Task: estimate the r2SCAN+D3(BJ) result for ZrMoN2 in P-3m1.
Answer: E_f -1.00 eV/atom

Task: estimate the r2SCAN meta-GGA result for Nb3AsP2 in C2.
Answer: E_f -1.00 eV/atom

Task: estimate the DFT (PBE) result for Cd2PCl in P3m1.
Answer: E_f -0.39 eV/atom

Q: What does DFT (PBEsol) give for L12 TiZn3 in Pm-3m?
A: The E_f is -0.21 eV/atom.

Task: estimate the DFT (PBE) result for ordered Hf0.5Zr0.5WSi in P-62m.
Answer: E_f -0.53 eV/atom

Task: estimate the PET-OMat-S (machine-learned potential) result for Al4NSb3 in Cmmm.
Answer: E_f 0.33 eV/atom

Q: What does DFT (PBE) give for PtPdNi2 in P4mm?
A: The E_f is -0.02 eV/atom.

Task: estimate the MACE-MPA-0 (machine-learned potential) result for Ba3SnS4 in Pm-3m.
Answer: E_f -1.62 eV/atom

Task: estimate the DFT-LDA result for ordered ReS1.5Se0.5 in Cm.
Answer: E_f -0.46 eV/atom

Task: estimate the DFT (PBE) result for Ba2Ni5Ge4 in C2/m.
Answer: E_f -0.46 eV/atom

Q: What does MS2 give for ordered Sn0.375Si0.125Ge0.5 in P3m1 (remark: doubtful: it includes the strain energy of another functional's geometry)?
A: The E_f is 0.09 eV/atom.

Task: estimate the rev-vdW-DF2 result for SnZnSSe in P-6m2.
Answer: E_f -0.48 eV/atom

Q: What does DFT-LDA give for PdAuAgIn in F-43m?
A: The E_f is -0.25 eV/atom.

Experimentally, CuZn (Pm-3m) has a formation enthalpy of -23.45 kJ/mol (β′, 298 K).
Q: What does SevenNet-l3i5 (machine-learned potential) give for β-brass (CuZn)?
A: The E_f is -0.09 eV/atom.

In the lab, RbCdBr3 (Pnma) shows a formation enthalpy of -727 kJ/mol (by solution calorimetry).
Task: estimate the DFT-LDA result for RbCdBr3 in P63mc.
Answer: E_f -1.52 eV/atom

Task: estimate the vdW-DF-cx result for ZrTiSi2 in Pmc21 (remark: doubtful: it includes the strain energy of another functional's geometry).
Answer: E_f -0.86 eV/atom

Q: What does r2SCAN meta-GGA give for Pd2MnNiO4 in P2/m (remark: doubtful: it includes the strain energy of another functional's geometry)?
A: The E_f is -1.25 eV/atom.

Task: estimate the r2SCAN meta-GGA result for Mg3Zr2O7 in Cmc21.
Answer: E_f -3.30 eV/atom

Task: estimate the vdW-DF result for InB3N4 in Pmm2 (remark: doubtful: it includes the strain energy of another functional's geometry).
Answer: E_f -0.23 eV/atom

Q: What does DFT (PBE) give for lanthanum yttrium oxide in P3m1?
A: The E_f is -3.43 eV/atom.

In experiments on ZrTiO4 (orthorhombic alpha-PbO2 type, disordered, Pbcn), the formation enthalpy is -2015 kJ/mol (powder, 298 K, oxide-melt solution calorimetry with tabulated oxide enthalpies).
Q: What does DFT (PBE) give for ordered Zr0.5Ti0.5O2 in I-4m2?
A: The E_f is -3.20 eV/atom.

Q: What does PET-MAD-S 1.6 (machine-learned potential) give for SnGeSi4 in Imm2?
A: The E_f is 0.09 eV/atom.

Q: What does DFT (PBE) give for ZnSnO2 in P4mm (remark: doubtful: it includes the strain energy of another functional's geometry)?
A: The E_f is -1.11 eV/atom.

Task: estimate the MS2 result for ordered Ba0.5Sr0.5ZrO3 in P4/mmm (remark: doubtful: it includes the strain energy of another functional's geometry).
Answer: E_f -3.48 eV/atom

Measurements on MgCO3 (R-3c) find a formation enthalpy of -1112 kJ/mol (298.15 K, aqueous solubility measurements).
Q: What does DFT-LDA give for magnesite (magnesium carbonate) in R-3c (remark: doubtful: it includes the strain energy of another functional's geometry)?
A: The E_f is -2.34 eV/atom.

Q: What does rVV10 give for ordered Sn0.5Ge0.5Se0.5Te0.25S0.25 in Pm?
A: The E_f is -0.32 eV/atom.

Q: What does DFT-LDA give for boron antimonide in P4/nmm?
A: The E_f is 0.93 eV/atom.

Task: estimate the AM05 result for Ta2TiNbV2C4 in Pm.
Answer: E_f -0.64 eV/atom

Task: estimate the DFT (PBEsol) result for SrMgVO4 in I4mm (remark: doubtful: it includes the strain energy of another functional's geometry).
Answer: E_f -2.57 eV/atom

Task: estimate the DFT (PBE) result for Tl2Pb2FeO6 in I4/mmm.
Answer: E_f -0.83 eV/atom

Q: What does DFT (PBEsol) give for Ge2ZrTiO6 in P4/mmm (remark: doubtful: it includes the strain energy of another functional's geometry)?
A: The E_f is -2.06 eV/atom.

Task: estimate the DFT (PBEsol) result for H2ZnSiO4 in Pm.
Answer: E_f -1.80 eV/atom